Simulation summary

| formula | symmetry | system | functional | remark | result | experiment |
|---|---|---|---|---|---|---|
| copper tin oxide CuSnO2 | P4/nmm, #129 | on the lattice of CdSnO2 | rev-vdW-DF2 | - | calculated bandgap 0.00 eV | - |
| Al3AsSb2 | P3m1, #156 | -3% biaxial strain in the (11-20) plane | PBE0 | - | calculated bandgap 1.53 eV | - |
| intermetallic Pt3Fe3Co2 | P-4m2, #115 | - | PET-OMat-S (machine-learned potential) | - | bulk elastic modulus 138 GPa | - |
| cesium lead tin bromide Cs2PbSnBr6 | P4/mmm, #123 | P4/mmm order with 67% unlike pairs | r²SCAN+D3(BJ) | doubtful: it includes the strain energy of another functional's geometry | total-energy difference E − E(ordered Fm-3m) 0.234 meV atom⁻¹ | - |
| ordered Sc0.8Ga0.2N | R-3m, #166 | - | DFT (PBEsol) | doubtful | static dielectric constant κ 50.3 | - |
| ordered Hf0.5Ti0.5GeSi | F222, #22 | - | DFT (PBE) | - | density 7.322 g/cm³; mean nearest-neighbor separation 2.643 Å; a-axis lattice constant 5.057 Å; length of lattice vector b 8.643 Å; unit cell dimension c 8.878 Å; average distance from the Hf site to its 10 nearest neighbors 2.808 Å | - |
| lanthanum lutetium scandium oxide La2LuScO6 | Pm, #6 | - | MACE-MPA-0 (machine-learned potential) | - | bulk elastic modulus 85 GPa | - |
| intermetallic PtCu2 | P-3m1, #164 | - | EAM (force field) | - | average volume per atom 12.4 A^3/atom | - |
| CMoNTi | Cm, #8 | -3.6% biaxial strain in the (001) plane, other dimensions held | DFT-LDA | - | mean density of states in a window of roughly ±0.4 eV centred on E_F 0.355 states/eV per atom; E(ε) − E(0) 62.51 meV atom⁻¹; direction-averaged in-plane stress σ_ip (positive for tension) -28.74 GPa | - |
| CdSSnTe | Amm2, #38 | on the lattice of PbSnSTe | rev-vdW-DF2 | - | calculated bandgap 0.00 eV | - |
| Mo6PtAl | P-4m2 | -1.5% uniaxial strain along [100] | SevenNet-0 (machine-learned potential) | - | average volume per atom 15.5 A^3/atom | - |
| intermetallic Fe3CoPdNi | Cm, #8 | +2.4% uniaxial strain along [001], other dimensions held | DFT (PBEsol) | - | total magnetic moment per atom 1.75 μ_B/atom | - |
| O2Si | C2/c, #15 | - | rigid-ion Morse (force field) | doubtful: it relaxed to a cell whose proportions differ from the given one's by over 8% | average volume per atom 13.3 A^3/atom | volume 17.22 Å³/atom (diffraction) |
| intermetallic CdAl3 | P-6m2, #187 | - | DFT-LDA | - | minimum optical phonon frequency ω_min at the Γ point (imaginary modes negative) 58.48 cm-1 | - |
| MoO6Te | P4mm, #99 | - | HSE06 hybrid DFT | - | calculated bandgap 1.32 eV | - |
| GeSb2Se2Te2 | - | two-dimensional (2D) nanosheet | DFT (PBE) | doubtful | electron affinity (EA) 4.06 eV | - |
| rock-salt AgCl | Fm-3m, #225 | - | DFT (PBEsol) | - | a-axis lattice constant 5.445 Å; density 5.898 g/cm³; mean nearest-neighbor separation 2.722 Å; shortest center-to-vertex distance in the Ag coordination polyhedron 2.722 Å; longest center-to-vertex distance in the Ag coordination polyhedron 2.722 Å | a = 5.549 Å (chlorargyrite, rock salt, 299 K, X-ray diffraction), density 5.56 g/cm³ (cerargyrite, given as specific gravity) |
| HgSb2Si | R3m, #160 | - | DFT-LDA | - | calculated bandgap 0.00 eV | - |
| hexagonal La2O3 | - | -0.8% biaxial strain in the (0001) plane | r2SCAN meta-GGA | - | average volume per atom 16.3 A^3/atom | unstrained La2O3 (Ia-3): volume 18.62 Å³/atom (diffraction) |
| intermetallic Li2Mg4CoAu | R-3m, #166 | - | MACE-MPA-0 (machine-learned potential) | - | ΔH_f -0.19 eV atom⁻¹ | - |
| intermetallic MnFePt6 | P4/mmm, #123 | - | DFT (PBE) | - | average volume per atom 15.0 A^3/atom | - |
| AlB2-type B2W | P6/mmm, #191 | - | PET-OMAD-S (machine-learned potential) | - | bulk elastic modulus 307 GPa | B2W (P63/mmc): bulk modulus 349 GPa (powder, ultrasonic) |
| magnesium lanthanum oxide MgLa2O4 | I4/mmm, #139 | +1.6% biaxial strain in the (001) plane | r2SCAN meta-GGA | - | conduction-band effective mass 0.57 m₀ | - |
| antiperovskite Cr3GaN | - | -1.5% uniaxial strain along [111] | DFT (PBE) | - | a-axis lattice constant 3.817 Å; density 7.162 g/cm³; mean nearest-neighbor separation 2.063 Å; shortest center-to-vertex distance in the Cr coordination polyhedron 1.908 Å; longest center-to-vertex distance in the Cr coordination polyhedron 1.908 Å; average strain perpendicular to the loading direction 0.528 % | unstrained Cr3GaN (cubic antiperovskite, Pm-3m): a = 3.879 Å |
| intermetallic ScPd2In | Fm-3m, #225 | on the lattice of ScAg2In | r2SCAN meta-GGA | - | mean density of states in a window of roughly ±0.2 eV centred on E_F 0.520 states/eV per atom; mean Fermi speed 6.652 10⁵ m/s | - |
| GeSbSn2 | Cm, #8 | - | DFT (PBEsol) | - | average volume per atom 25.1 A^3/atom | - |
| ordered Ta0.5Nb0.5As0.5P0.5 | Cm, #8 | -1.5% uniaxial strain along [010] | PET-OMAD-S (machine-learned potential) | - | average volume per atom 16.3 A^3/atom | - |
| Ga4As3P | Cm | -2% biaxial strain in the (001) plane | r²SCAN+D3(BJ) | - | conduction-band effective mass 0.16 m₀ | GaP0.25As0.75 (alloy, F-43m): electron mass 0.15 m_e (5.7e+18 carriers per cm³, 300 K, n-type, reflectivity and Faraday rotation) |
| thallium bismuth sulfide TlBiS2 | R-3m, #166 | -2.4% uniaxial strain along [11-20] | DFT-LDA | without LO-TO splitting | highest optical phonon frequency at Γ 245 cm-1 | - |
| intermetallic Sr2NiIn4Ga6 | I4/mmm, #139 | - | DFT (PBE) | - | ΔH_f -0.33 eV atom⁻¹ | - |
| ordered In0.25Ga0.75P0.75Sb0.25 | Pmm2, #25 | +1.2% uniaxial strain along [100] | DFT (PBE) | - | average volume per atom 24.3 A^3/atom | - |
| As3Ga4N | P-43m, #215 | - | DFT (PBEsol) | - | average volume per atom 19.3 A^3/atom | - |